DFT results

double perovskite Sr₂CuOsO₆ was studied in r2SCAN+U, where its net magnetic moment μ equals 0.1 μB/atom.
Within r2SCAN+U+rVV10, Cl6 Ni1 Sn1 (P3̄1c, no. 163) is found to have a net magnetic moment μ of 0.0 μB/atom.
Within r²SCAN, Ge1 Pd1 Ti1 (P6₃mc, no. 186) is found to have a net magnetic moment μ of 0.0 μB/atom.
Co1 Mg2 O8 V2 (Cmce, no. 64) was studied in r2SCAN+U, where its net magnetic moment μ equals 0.2 μB/atom.
Al1 C1 Cr1 Sc2 (P4/mmm, no. 123) was studied in r²SCAN, where its net magnetic moment μ equals 0.0 μB/atom.
Within r2SCAN+U, Cr2 O8 Sr3 (P1, no. 1) is found to have a net magnetic moment μ of 0.2 μB/atom. In the lab, Cr2 O8 Sr3 (monoclinic, orbitally ordered, C2/c) shows a saturation moment per atom of 0.1515 μB (single crystal, in a saturating field, 1.5 K, pulsed high-field magnetisation).
Sr2BiPtO6 (C2/m) was studied in r²SCAN, where its net magnetic moment μ equals 0.0 μB/atom.
Mn2 O7 Yb2 (Fd3̄m, no. 227) was studied in r2SCAN+U, where its net magnetic moment μ equals 0.7 μB/atom. As measured, it has a saturation moment per atom of 0.7909 μB (powder, 5 K, magnetization versus field).
Within r²SCAN, Ca2BiIrO6 (R-3) is found to have a net magnetic moment μ of 0.0 μB/atom.
Within r2SCAN+U, MnTi(BO3)2 (R-3) is found to have a net magnetic moment μ of 0.0 μB/atom.
Ni1 O4 Sb1 (Imma, no. 74) was studied in r2SCAN+U, where its net magnetic moment μ equals 0.2 μB/atom.
Within r2SCAN+rVV10, KTl2SnBr6 (P21/c) is found to have a net magnetic moment μ of 0.0 μB/atom.
F8 Na2 Pt1 Rb1 (P2/m, no. 10) was studied in r²SCAN, where its net magnetic moment μ equals 0.0 μB/atom.
Within r²SCAN, Fe1 Se1 Zr4 (Pnma, no. 62) is found to have a net magnetic moment μ of 0.0 μB/atom.
Cu2VTe3 (P21/m) was studied in r2SCAN+rVV10, where its net magnetic moment μ equals 0.0 μB/atom.
C2 Cu1 S1 Zr4 (P6̄m2, no. 187) was studied in r²SCAN, where its net magnetic moment μ equals 0.1 μB/atom.
Within r²SCAN, Li4 O6 Rh1 Sn1 (C2, no. 5) is found to have a net magnetic moment μ of 0.0 μB/atom.
Zr3FeAl3Ge2 (P-62m) was studied in r²SCAN, where its net magnetic moment μ equals 0.0 μB/atom.
Fe2 Sc3 Zn1 (P4/mmm, no. 123) was studied in r²SCAN, where its net magnetic moment μ equals 0.5 μB/atom.
Al4 Mn1 Ru3 (I4/mmm, no. 139) was studied in r²SCAN, where its net magnetic moment μ equals 0.0 μB/atom.
Within r²SCAN, Ca4 Sr5 (I4/mmm, no. 139) is found to have a net magnetic moment μ of 0.2 μB/atom.
Within r²SCAN, As1 Sc5 Sn2 (I4/mcm, no. 140) is found to have a net magnetic moment μ of 0.3 μB/atom.
Within r²SCAN, Ba2 Ca3 Si4 (C2/m, no. 12) is found to have a net magnetic moment μ of 0.1 μB/atom.
Ag3MoCl8 (C222) was studied in r2SCAN+U+rVV10, where its net magnetic moment μ equals 0.1 μB/atom.
Within r2SCAN+U+rVV10, RbTlMnBr6 (P-31c) is found to have a net magnetic moment μ of 0.3 μB/atom.
Cd1 Co1 O6 Te1 (P3̄1c, no. 163) was studied in r2SCAN+U, where its net magnetic moment μ equals 0.0 μB/atom.
BaCo2Ge2 (Fddd) was studied in r²SCAN, where its net magnetic moment μ equals 0.0 μB/atom.
Within r2SCAN+rVV10, Cl6 Ir1 Pb1 (P1̄, no. 2) is found to have a net magnetic moment μ of 0.0 μB/atom.
Within r²SCAN, Li3Mn2NpS6 (C2/m) is found to have a net magnetic moment μ of 1.0 μB/atom.
Ge1 Si2 Ti5 (I4/mcm, no. 140) was studied in r²SCAN, where its net magnetic moment μ equals 0.0 μB/atom.
RhIrB (Fdd2) was studied in r²SCAN, where its net magnetic moment μ equals 0.1 μB/atom.
Sc4FeGa12 (Im-3m) was studied in r²SCAN, where its net magnetic moment μ equals 0.1 μB/atom.